Calculated properties

Task: estimate the r²SCAN result for pyrochlore Lu2V2O7 (Fd-3m) (+1.2% uniaxial strain along [110]).
Answer: calculated band-gap energy 0.0 eV

Task: estimate the HSE06 result for Sn4F4I3Br (No. 8).
Answer: calculated band-gap energy 2.6 eV

Q: What does DD-RSH-CAM give for SrCaTe2 (P4/mmm)?
A: The calculated band-gap energy is 2.7 eV.

Task: estimate the GGA-PBEsol result for L10 FePt (No. 123) ([100] axis strained uniaxially by +1%).
Answer: calculated band-gap energy 0.0 eV

Task: estimate the HSE06 result for hexagonal LiO (No. 194) (+1.5% [0001]/[11-20] shear strain).
Answer: calculated band-gap energy 4.3 eV
As measured, unstrained LiO (P63/mmc) has an optical gap of 3.0 eV (powder, 295 K, UV/Vis diffuse reflectance).

Task: estimate the HSE06 result for ZnTl2SnAs4 (No. 121) (using the ZnIn2SnAs4 cell parameters).
Answer: calculated band-gap energy 0.0 eV

Q: What does HSE12s give for ZrRh (Pnma)?
A: The calculated band-gap energy is 0.0 eV.
When ZrRh (phase not stated) is measured, the band gap is 0 eV (a metal, no gap).

Q: What does HSE06 give for Cu2ZnSnSe3S (Cm)?
A: The calculated band-gap energy is 0.8 eV.
In experiments on Cu2ZnSn(S0.25Se0.75)4 (alloy, kesterite, I-4), the optical gap is 1.1 eV (film, solar cell absorber, S/(S+Se) ratio by EDS, external quantum efficiency).

Task: estimate the HISS result for K4SiGeP4 (I222) (+2% uniaxial strain along [001]).
Answer: calculated band-gap energy 2.1 eV

Task: estimate the rVV10 result for Zr2SnPtSe8 (No. 156) (+2% equibiaxial strain in (0001)).
Answer: calculated band-gap energy 0.0 eV

Task: estimate the HSE06+D3(BJ) result for V3Te2 (No. 139).
Answer: calculated band-gap energy 0.0 eV

Q: What does HISS give for Zn2Hf2BiSb (Imma)?
A: The calculated band-gap energy is 0.0 eV.

Task: estimate the HSE06 result for ordered Rb3TeSe0.5S0.5 (No. 143).
Answer: calculated band-gap energy 2.5 eV

Task: estimate the HSE06 result for AlWCN (P3m1).
Answer: calculated band-gap energy 0.0 eV

Task: estimate the LDA result for NiPt (R-3m) (+0.75% biaxial strain in the (10-10) plane).
Answer: calculated band-gap energy 0.0 eV
Measurements on unstrained Pt0.5Ni0.5 (alloy, disordered fcc, Fm-3m) find a band gap of 0 eV (a metal, no gap).

Q: What does HSE06 give for Al (Fm-3m) (-3.6% uniaxial strain along [111])?
A: The calculated band-gap energy is 0.0 eV.
When unstrained Al (Fm-3m) is measured, the band gap is 0 eV (a metal, no gap).

Task: estimate the HSE06+D3(BJ) result for 4Hb-TaS2 (+0.5% equibiaxial strain in (0001)).
Answer: calculated band-gap energy 0.0 eV

Task: estimate the DD-RSH-CAM result for KNa2PO3S (No. 8) (-1.5% equibiaxial strain in (001), other strain components zero).
Answer: calculated band-gap energy 7.6 eV

Q: What does HSE06 give for PdCu3 (R-3m)?
A: The calculated band-gap energy is 0.0 eV.
In experiments on PdCu3 (Fm-3m), the band gap is 0 eV (a metal, no gap).

Q: What does HISS give for GeBi2SeTe3 (R3m) (+3.6% biaxial strain in the (11-20) plane, other dimensions held)?
A: The calculated band-gap energy is 0.3 eV.

Task: estimate the GGA-PBEsol result for K2Pt3Se4 (No. 69) (using the Rb2Pt3Se4 cell parameters).
Answer: calculated band-gap energy 0.9 eV

Q: What does optPBE-vdW give for ordered W0.75Mo0.25S0.5Se1.5 (No. 156) (-0.75% equibiaxial strain in (0001))?
A: The calculated band-gap energy is 0.7 eV.

Task: estimate the vdW-DF2 result for L12 TiIr3 (No. 221) (under 10 GPa pressure).
Answer: calculated band-gap energy 0.0 eV

Task: estimate the GGA-PBEsol result for Sr2Ca4TeSe5 (No. 5) (+3.38% [100]/[010] shear strain).
Answer: calculated band-gap energy 1.7 eV

Task: estimate the SCAN+rVV10 result for CdGa2Se2Te2 (C2).
Answer: calculated band-gap energy 1.4 eV

Task: estimate the LDA result for Ag2AuTlTiSe4 (P-42m) (on the lattice of Ag2AuTlTiS4).
Answer: calculated band-gap energy 0.9 eV

Q: What does HSE06 give for Cs4Cu4Te3Se (Cm)?
A: The calculated band-gap energy is 2.6 eV.

Q: What does GGA-PBEsol give for ordered YHfGe0.5Si0.5 (No. 99) (using the Y2Ti2GeSi cell parameters)?
A: The calculated band-gap energy is 0.0 eV.

Q: What does QSGW give for ZnAl2SiN4 (No. 6)?
A: The calculated band-gap energy is 5.1 eV.

Task: estimate the HSE06@PBE result for antifluorite Li2O.
Answer: calculated band-gap energy 6.7 eV
When it is measured, the optical gap is 6.6 eV (optical absorption).

Task: estimate the optB86b-vdW result for Sr2Pt2GaGe (No. 99).
Answer: calculated band-gap energy 0.0 eV

Task: estimate the HSE06 result for Sn2ZnO3 (No. 12) (remark: doubtful).
Answer: calculated band-gap energy 0.3 eV